First-principles data

* monoclinic PtNi$_{5}$ (P2/m, monoclinic): r2SCAN total magnetic moment per atom 0.72 μB/atom
* monoclinic Zr$_{2}$CrMn$_{2}$Fe (C2/m, monoclinic): LDA (remark: doubtful) total magnetic moment per atom 0.50 μB/atom
* rhombohedral LiRuBi$_{2}$O$_{6}$ (R3, rhombohedral): HSE06 (remark: not the ground state) total magnetic moment per atom 0.30 μB/atom
* A15 iron: AM05 total magnetic moment per atom 2.40 μB/atom; vs experimental value: Fe (bcc, Im-3m): saturation moment per atom = 2.2 μB
* orthorhombic CrAu$_{5}$ (Cmmm, orthorhombic), under biaxial strain of -0.75% in the (001) plane: PBEsol total magnetic moment per atom 0.00 μB/atom
* orthorhombic MnCoNi$_{4}$ (Pmmm, orthorhombic): r2SCAN total magnetic moment per atom 1.35 μB/atom
* MnCuZn6 (P4/mmm): HISS total magnetic moment per atom 0.51 μB/atom
* monoclinic Ba$_{2}$CuNiO$_{4}$ (C2/m, monoclinic), under biaxial strain of -2% in the (001) plane: LDA+U total magnetic moment per atom 0.12 μB/atom
* cubic V$_{6}$PdSb (Pm$\bar{3}$, cubic): r2SCAN (remark: doubtful: two programs disagree under PBEsol) total magnetic moment per atom 0.41 μB/atom
* trigonal TiPtS$_{3}$Se (P3m1, trigonal): r2SCAN total magnetic moment per atom 0.05 μB/atom
* monoclinic MnReIr$_{10}$ (C2/m, monoclinic): r2SCAN total magnetic moment per atom 0.23 μB/atom
* rhombohedral VS$_{2}$ (vanadium disulfide) (R3m, rhombohedral), -1.2% [1$\bar{1}$00] uniaxial strain: r²SCAN+D3(BJ) total magnetic moment per atom 0.32 μB/atom
* tetragonal Mg$_{2}$Mn$_{2}$SeTe$_{3}$ (P$\bar{4}$m2, tetragonal): optB88-vdW+SOC (remark: not the ground state) total magnetic moment per atom 1.25 μB/atom
* RbCrS2 (R3m), +1% biaxial strain in the (10-10) plane: PBEsol total magnetic moment per atom 0.75 μB/atom
* hexagonal VFeSb (P6$_{3}$/mmc, hexagonal), +1.5% [1$\bar{1}$00] uniaxial strain: optB86b-vdW (remark: doubtful) total magnetic moment per atom 0.12 μB/atom
* trigonal SrMoF$_{6}$ (P312, trigonal), under biaxial strain of +1.6% in the (11$\bar{2}$0) plane: PBEsol total magnetic moment per atom 0.25 μB/atom